Computed values

At the SCAN level, L12 TiRh$_{3}$ shows an avg. Fermi velocity v$_{F}$ of 4.239 10⁵ m/s.
According to DFT-r2SCAN, Bi$_{6}$O$_{8}$S in R$\bar{3}$ (at 5 GPa) has a calculated energy gap of 2.11 eV.
According to MACE-MPA-0 (machine-learned potential), bcc Fe in Im$\bar{3}$m has a V/N of 11.9 Å³/atom. When Fe (Im-3m) is measured, the volume is 11.70 Å³/atom (8 K, diffraction).
According to DFT-PBEsol, AgNiS$_{2}$ in P6$_{3}$/mmc (+0.75% biaxial strain in the (0001) plane) has a near-Fermi-level density of states (DOS, window half-width ≈ 0.2 eV) of 0.616 states/eV per atom, an E(ε) − E(0) of 0.776 meV per atom and a mean in-plane normal stress in the tension-positive convention of 1.073 GPa.
At the WC level, Rb$_{2}$LiCrH$_{6}$ in P$\bar{3}$m1 shows a softest optical mode frequency at q = 0 (negative if unstable) of 54.79 cm^-1.
At the DFT-r2SCAN level, Cu5Zn4Al in P4/mmm shows a formation enthalpy of -0.14 eV/atom.
At the rev-vdW-DF2 level, MoSn$_{2}$S$_{4}$Se$_{2}$ in C2/m shows a magnetic moment per atom of 0.10 μB/atom.
At the DFT-PBEsol level, Ti$_{5}$WMn$_{4}$ in P4/mmm (at 12 GPa) shows a V/N of 12.6 Å³/atom.
At the PET-OMat-S (machine-learned potential) level, Ce$_{5}$P$_{4}$S in Immm shows a K$_{0}$ of 69 GPa.
At the DFT-PBEsol level, FeTi$_{2}$Si$_{2}$ in Immm shows a formation enthalpy of -0.77 eV/atom.
At the HSE06+D3 level, SnS2 in P21/c (-3% biaxial strain in the (100) plane) shows a calculated energy gap of 3.06 eV. Experimentally, unstrained SnS2 (P-3m1) has a band gap of 2.28 eV (single crystal, XPS and inverse photoemission).
At the DFT-PBEsol level, V$_{3}$Ta$_{2}$Al in P4/mmm (remark: without LO-TO splitting) shows a highest optical phonon frequency at Γ of 337 cm^-1.